{"compound": "In3Al3SbP3As2", "space_group": "No. 8", "method": "PBE", "E_form [eV per atom]": -0.3}
{"compound": "Pt3PdGe2Si2", "space_group": "No. 6", "system": "neutral Ge-on-Pd antisite, vs. pure elements, 32 atoms/cell", "method": "PBE", "remark": "doubtful: it includes the strain energy of another functional's geometry", "formation energy E_f [eV]": 2.9}
{"compound": "HfTiRuN3", "space_group": "No. 156", "system": "neutral Ti vacancy, 24-atom supercell", "method": "PBEsol", "mean outward NN displacement Δr around the defect [Å]": 0.065, "maximum displacement of a host atom from its unrelaxed position [Å]": 0.179}
{"compound": "α-SnS", "space_group": "No. 62", "method": "PBE", "average volume per atom [Å3/atom]": 26, "expt.": "volume = 24.31 Å³/atom (diffraction)"}
{"compound": "Pb3Si2GeCl18", "space_group": "R32", "method": "LDA", "remark": "doubtful: it includes the strain energy of another functional's geometry", "E_form [eV per atom]": -1.2}
{"compound": "Mo4AlS8", "space_group": "No. 119", "system": "substitutional Sb impurity at the S site (3-fold site), substituted fraction x = 1/16", "method": "PBEsol", "remark": "doubtful: the result may owe much to the strain of another method's geometry", "spin polarization around the Fermi energy [%]": -2.50}
{"compound": "Li2CrO3", "space_group": "No. 15", "system": "(001) face, film 7.0 angstroms in thickness", "method": "PBE+U", "magnetic moment per atom [Bohr magnetons per atom]": 0.3}
{"compound": "SnBiSbTe4", "system": "isolated sheet", "method": "PW91", "E_vac − E_CBM [eV]": 4.2}
{"compound": "K2TaNbO6", "space_group": "No. 123", "system": "neutral O vacancy (next to 1 Nb and 1 Ta), vs. pure elements, 30 atoms/cell", "method": "PBE", "remark": "doubtful: it includes the strain energy of another functional's geometry", "formation energy E_f [eV]": 5.6}
{"compound": "karrooite (MgTi2O5)", "system": "(001) face, film 5.1 angstroms in thickness", "method": "PBE", "E_vac − E_CBM [eV]": 3.3}
{"compound": "Ba2HfO4", "space_group": "No. 139", "system": "neutral Cu interstitial defect, 35-atom supercell", "method": "revPBE", "total magnetization of the cell [μB]": 1, "maximum spin magnetic moment on a single atom [μB]": 0.333}
{"compound": "Ga3Al2NP4", "space_group": "No. 160", "method": "PBEsol", "E_form [eV per atom]": -0.4}
{"compound": "ZrO2", "space_group": "No. 29", "system": "neutral O self-interstitial, 24-atom supercell", "method": "r²SCAN", "maximum displacement of a host atom from its unrelaxed position [Å]": 0.635}
{"compound": "MoN", "space_group": "P31c", "system": "neutral O interstitial, 48-atom cell", "method": "LDA", "DOS near E_F (about ±0.4 eV) [states/eV per atom]": 0.386}
{"compound": "NiSnSb2", "space_group": "No. 160", "system": "(11-20) face, film 6.3 angstroms in thickness", "method": "PBE", "remark": "doubtful: it includes the strain energy of another functional's geometry", "surface energy [J/m^2]": 0.3}
{"compound": "Mg3Ag4In", "space_group": "R-3m", "system": "Cu substituting for Ag (14-fold site), 1 in 16", "method": "PBEsol", "lattice parameter along the a axis [Å]": 4.652, "c-axis length [Å]": 22.82, "mean dopant-site bond length (CN = 14) [Å]": 3.002, "volumetric strain based on volume per atom [%]": -0.799}